Calculated properties

According to r2SCAN+D3(BJ), ZnPt2CaSi (P4/nmm) has an E_form of -0.95 eV/atom.

According to DFT-r2SCAN, CuAlSeTe (R3m) has an E_form of -0.45 eV/atom.

At the SevenNet-0 (machine-learned potential) level, ordered Zr0.5Ti0.5Se3 (P-1) (remark: doubtful: it includes the strain energy of another functional's geometry) shows an E_form of -0.94 eV/atom.

At the optB88-vdW level, Ni4Mn2SiGe (P4/mmm) (remark: doubtful: it includes the strain energy of another functional's geometry) shows an E_form of -0.23 eV/atom.

At the DFT-HSE06 level, HfTiZr2O2 (P1) (remark: doubtful: it includes the strain energy of another functional's geometry) shows an E_form of -1.79 eV/atom.

According to DFT-PBEsol, Mn2B2Ga (Cmmm) has an E_form of -0.38 eV/atom.

According to r2SCAN+D3(BJ), Ti4S2Se5Te (P3m1) has an E_form of -1.31 eV/atom.

According to DFT (LDA), Hg6SSe2Te3 (Pmm2) (remark: doubtful: it includes the strain energy of another functional's geometry) has an E_form of -0.18 eV/atom.

At the SevenNet-0 (machine-learned potential) level, Cd7MgSeTe7 (R3m) shows an E_form of -0.55 eV/atom.

At the PET-MAD-S 1.6 (machine-learned potential) level, WNbTaHfSi2 (Amm2) shows an E_form of -0.53 eV/atom.

According to MS0, Al4Ru2PtCo (P4mm) (remark: doubtful: it includes the strain energy of another functional's geometry) has an E_form of -0.86 eV/atom.

According to r2SCAN+D3(BJ), LuInS3 (Cmc21) has an E_form of -1.58 eV/atom.

According to SG4, Ta5Pb2C3 (R-3m) (remark: doubtful: it includes the strain energy of another functional's geometry) has an E_form of -0.32 eV/atom.

According to N12, NbZrBa2O6 (P4/mmm) has an E_form of -3.04 eV/atom.

According to DFT-PBEsol, GaZn5Mn2 (Pbam) has an E_form of -0.05 eV/atom.

At the GAM level, Hg2CdS2Se (Cmc2_1) shows an E_form of -0.17 eV/atom.

At the DFT (LDA) level, NaCl-type zirconium monosulfide shows an E_form of -1.67 eV/atom.

According to optB86b-vdW, Zn3RuY3Ge2 (P-62m) (remark: doubtful: it includes the strain energy of another functional's geometry) has an E_form of -0.62 eV/atom.

At the LAK level, RuNi4Al5 (P4/mmm) (remark: doubtful: it includes the strain energy of another functional's geometry) shows an E_form of -0.65 eV/atom.

According to HSE06+D3(BJ), C10H8Br2F2Sb2Pt (P-1) (remark: doubtful: it includes the strain energy of another functional's geometry) has an E_form of 0.01 eV/atom.

According to PET-OMat-S (machine-learned potential), Pt9FeCr2 (P4/mmm) has an E_form of -0.24 eV/atom.

Measurements on UAs (Fm-3m) find a formation enthalpy of -234.3 kJ/mol (298.15 K, National Bureau of Standards selected thermochemical value). At the DFT (LDA) level, uranium monoarsenide (Fm-3m) shows an E_form of -0.50 eV/atom.

According to DFT-r2SCAN, SrB2O4 (Cccm) has an E_form of -2.85 eV/atom.

At the mBEEF level, MgCs4As2 (R-3m) shows an E_form of -0.51 eV/atom.